Calculations on rhombohedral AgYO2 (R-3m) with MACE-MPA-0 (machine-learned potential) yield an energy of formation of -2.24 eV per atom.
With DFT-PBEsol, we obtain for alpha-nickel(II) sulfide a volume of 12.8 Å³ per atom. In the lab, it shows a volume of 13.71 Å³/atom (300 K, diffraction).
With PBEsol+D3, we obtain for delafossite CuInO2 (R-3m) (-0.8% biaxial strain in the (11-20) plane) (remark: without LO-TO splitting) a top optical phonon of 677 cm⁻¹. In the lab, unstrained CuInO2 (3-layer polytype, R-3m) shows a highest zone-centre phonon of 678 cm⁻¹ (powder, Raman).
With B3LYP, we obtain for trigonal Al2BN3 (P3m1) a theoretical band gap of 6.35 eV.
Calculations on monoclinic AuGaSe2 (C2/m) with PET-MAD-S 1.6 (machine-learned potential) (remark: doubtful: it relaxed to a cell whose proportions differ from the given one's by over 8%) yield a volume of 21.1 Å³ per atom.
Calculations on tetragonal YGaAl2N4 (P-42m) ([110]–[001] shear strain: +1.8%) with HSE06@PBE yield a theoretical band gap of 3.06 eV.
Calculations on half-Heusler TiPtGe (F-43m) (+1.6% biaxial strain in the (001) plane) with PET-MAD-S 1.6+D3(BJ) (machine-learned potential) yield an energy relative to the unstrained cell of 5.637 meV/atom and a mean in-plane stress, positive in tension of 3.300 GPa.
Calculations on monoclinic TaSiC2 (Pm) with DFT-r2SCAN (remark: doubtful: it includes the strain energy of another functional's geometry) yield an energy of formation of -0.02 eV per atom.
Calculations on 2H-silicon carbide (wurtzite starting geometry) with PET-OMat-S (machine-learned potential) yield a volume of 10.5 Å³ per atom. In the lab, SiC (P63mc) shows a volume of 10.34 Å³/atom (diffraction).
With DFT-r2SCAN, we obtain for monoclinic Ge3Si5C4 (Pm) (+1.6% isotropic strain within the (100) plane) (remark: doubtful) an energy relative to the unstrained cell of 4.499 meV/atom.
With WC, we obtain for orthorhombic GeSiO4 (C2221) (remark: doubtful: it includes the strain energy of another functional's geometry) an energy of formation of -2.17 eV per atom.
With DFT-r2SCAN, we obtain for CuPt-ordered InGaP2 a hole mass (harmonic mean over directions) of 0.209 m_e.